Calculated properties

Q: What does DFT (r2SCAN) give for orthorhombic tantalum tungsten silicide TaWSi4 in #22?
A: The formation energy is -0.3 eV per atom.

When PtSb (P63/mmc) is measured, the formation enthalpy is -105 kJ/mol (298.15 K, direct synthesis calorimetry).
Q: What does r2SCAN+rVV10 give for NiAs-type PtSb?
A: The formation energy is -0.4 eV per atom.

Q: What does DFT (PBE) give for TiPt in Cmcm?
A: The formation energy is -0.9 eV per atom.

Task: estimate the DFT (r2SCAN) result for orthorhombic LiMoO6P in #70.
Answer: formation energy -2.2 eV per atom

Q: What does DFT (r2SCAN) give for ReMnRh3 in I4mm?
A: The formation energy is -0.2 eV per atom.

Task: estimate the r2SCAN+rVV10 result for KPtAl in P4/nmm.
Answer: formation energy -0.5 eV per atom

Task: estimate the DFT (r2SCAN) result for trigonal Sr-Ca-Bi compound SrCa2Bi2 in #164.
Answer: formation energy -1.1 eV per atom

Q: What does DFT (r2SCAN) give for YPtSn in P-62m?
A: The formation energy is -1.2 eV per atom.

Task: estimate the DFT (r2SCAN) result for ZnGeP2S6 in P-31c.
Answer: formation energy -0.4 eV per atom

Task: estimate the DFT (r2SCAN) result for orthorhombic lithium nickel oxide Li2Ni2O3 in #47.
Answer: formation energy -1.4 eV per atom

Q: What does r2SCAN+rVV10 give for trigonal beryllium titanium nitride BeTiN2 in #164?
A: The formation energy is -1.3 eV per atom.

Q: What does DFT (r2SCAN) give for trigonal sodium uranium phosphide Na2UP2 in #164?
A: The formation energy is -0.8 eV per atom.

Q: What does DFT (r2SCAN) give for Rh3In5Sn2 in Fmmm?
A: The formation energy is -0.4 eV per atom.

Q: What does r2SCAN+rVV10 give for tetragonal thorium platinum aluminum germanide ThPtAlGe2 in #107?
A: The formation energy is -0.7 eV per atom.

Task: estimate the DFT (r2SCAN) result for monoclinic neodymium magnesium titanium oxide Nd2MgTiO6 in #14.
Answer: formation energy -3.5 eV per atom

Task: estimate the DFT (r2SCAN) result for orthorhombic W-Os compound WOs2 in #63.
Answer: formation energy 0.1 eV per atom